formula	space group	system	experiment	theory	remark	bulk modulus K [GPa]
PdCuSnBi	Pmm2	-	-	PET-OMat-S (machine-learned potential)	-	78
B1 magnesium telluride	-	-	-	DFT-r2SCAN	-	50
CoPt₃Ni₂Cu₆	Pmm2	-	-	EAM (force field)	-	180
rock salt indium nitride	-	-	bulk modulus = 163 GPa (rock-salt, high-pressure phase, zero-pressure value, energy-dispersive XRD)	PET-OMAD-S (machine-learned potential)	-	172
B1 lanthanum nitride	-	-	bulk modulus = 135 GPa (rocksalt (B1), powder, 300 K, high-pressure XRD)	DFT-PBEsol	-	129
Al₂AsSb	Pmn2₁	-	-	PET-OMat-S (machine-learned potential)	-	57
lithium indium telluride (LiInTe₂)	Imma	-	-	MACE-MPA-0 (machine-learned potential)	-	29
LiPd₂Sn	Fm-3m	-	-	rev-vdW-DF2	-	105
PbTiI₆	R3	-	-	PBE+D3(BJ)	-	13
Al₂PAs	P-4m2	on the lattice of Ga2PAs	-	DFT-PBEsol	-	85
B₃NPAs	P3m1	-	-	PET-MAD-S 1.6 (machine-learned potential)	-	188
SnPtS₄	P-3m1	-	-	MACE-MPA-0+D3(BJ) (machine-learned potential)	-	48
ferroelectric orthorhombic zirconia	-	-	ZrO2 (ZrO2 type, 7-coordinated, P21/c): bulk modulus = 210 GPa	DFT-PBEsol	-	209
In4AlP4As	Imm2	-	-	MACE-MPA-0 (machine-learned potential)	-	70
NbAlC₂	P4/mmm	-	-	DFT-PBE	-	250
CdZn₃S₃Se	P3m1	-	-	DFT-PBEsol	-	70
aluminum (Al)	Fm-3m	-	bulk modulus = 75 GPa (adiabatic)	rev-vdW-DF2	-	73
Na₂MnV₃O₈	R3	-	-	SevenNet-0 (machine-learned potential)	not the ground state	95
NaCl-type thorium mononitride	-	-	bulk modulus = 175 GPa (high-pressure X-ray diffraction)	DFT-PBEsol	-	193
TaNbN₂	P3m1	-	-	SevenNet-0 (machine-learned potential)	-	209
Ta5MoC6	Cmmm	-	-	MACE-MPA-0 (machine-learned potential)	-	384
gallium oxide (Ga₂O₃)	R-3	-	Ga2O3 (β, C2/m): bulk modulus = 202 GPa	SevenNet-0 (machine-learned potential)	-	158
SrTe2	Pa-3	-	-	PET-OMat-S+D3(BJ) (machine-learned potential)	-	26
GdPt₃	Pm-3m	-	-	DFT-PBEsol	-	195
zinc blende gallium nitride	-	-	GaN (P63mc): bulk modulus = 200 GPa	DFT-PBE	-	171
SiGe	P3m1	-	-	RPBE	-	71
Al₃PAs₂	P3m1	-	-	PBE+D3(BJ)	-	77
InGa₃S₄	P3m1	-	-	PET-OMat-S+D3(BJ) (machine-learned potential)	-	32
TiSSe	P3m1	-	-	PBE+D3(BJ)	-	43
rock salt yttrium antimonide	Fm-3m	-	bulk modulus = 58 GPa (synchrotron powder X-ray diffraction under pressure)	RPBE	-	57
YTlO₃	R32	-	-	r2SCAN+D3(BJ)	-	143
erniggliite (Tl₂As₂SnS₆)	-	-	-	PET-MAD-S 1.6 (machine-learned potential)	-	30